We ran r2SCAN+D4 on Bi3CdO5I (P-1) and found that its formation energy from the elements is -1.2 eV/atom.

When MgRu2Al2 (I4/mmm) is calculated with r2SCAN meta-GGA, the calculated density is 6.47 g cm⁻³, the atomisation energy per atom is 4.75 eV/atom and the electronic DOS g(EF) is 0.493 per eV per atom.

When Li2HgGeTe4 (I-4) is calculated with at 0 K, r2SCAN+rVV10, the largest clamped electro-optic coefficient is 11.40 pm/V, the max. n³r^S is 239.3 pm/V and the n³r^S/ε in the optimum orientation (ε ∥ applied field) is 20.47 pm/V.

When Ba2GeS4 (Pnma) is calculated with r2SCAN meta-GGA, the ε∞ is 4.94.

When TiWRe2 (Fm-3m) is calculated with r2SCAN meta-GGA, the calculated density is 16.58 g cm⁻³, the atomisation energy per atom is 7.33 eV/atom and the electronic DOS g(EF) is 0.272 per eV per atom.

When TiReTc (Cmcm) (wavelength: 633, thickness: 10) is calculated with DFT (PBEsol), the volume-normalized absorption cross-section of a small spherical particle in water, averaged over λ = 400–700 nm is 6.9 μm² per μm³, the volume-normalized absorption cross-section of a small spherical particle in water, averaged over λ = 700–1350 nm is 3.8 μm² per μm³ and the average interband ε2 from 800 to 2500 nm is 38.9.

When Ba2Zn2As2O (C2/m) is calculated with G0W0 with spin-orbit coupling, the computed band-gap energy is 1.6 eV.

When LiIrS2 (P-3m1) is calculated with HSE06 hybrid DFT, the computed minimum direct band gap is 2.36 eV.

When CuSiSe2Br (Pmn21) is calculated with r2SCAN+D4, the net spin moment is 0.0 μB/atom.

Experimentally, ScH2 (Fm-3m) has a density of 2.851 g/cm³ (X-ray). We ran r2SCAN meta-GGA on fluorite-type ScH2 (Fm-3m) and found that its calculated density is 2.89 g cm⁻³, its signed distance to the hull of all other phases (positive above) is -33 meV atom⁻¹ and its electronic DOS g(EF) is 0.22 per eV per atom.

We ran DFT (PBE) on ZrNiGeSi2 (Cmmm) and found that its formation energy from the elements is -0.5 eV/atom.

Measurements on LiP (P21/c) find a volume of 15.58 Å³/atom (diffraction). We ran r2SCAN+D4 on LiP (P3221) and found that its volume is 16 A^3/atom.

When rubidium germanium iodide (R3c) is calculated with an independent-particle absorption spectrum (r2SCAN+rVV10, shifted to HSE06's gap), the maximum theoretical power conversion efficiency (PCE) of a solar absorber layer 100 nm thick is 21.7 %, the birefringence value (Δn) at λ = 589 nm is 0.091, the refractive index n (λ = 589 nm) is 3.16 and the computed offset of the absorption edge above Eg is 0.11 eV.

When BiAuTe (Pca21) is calculated with r2SCAN meta-GGA, the net spin moment is 0.0 μB/atom.

We ran r2SCAN meta-GGA on Hf2N2Se (Immm) (remark: without LO-TO splitting) and found that its highest optical phonon frequency at Γ is 677 cm^-1.

When (CF4)(ClF) (R3m) is calculated with r2SCAN+rVV10, the volume is 15 A^3/atom.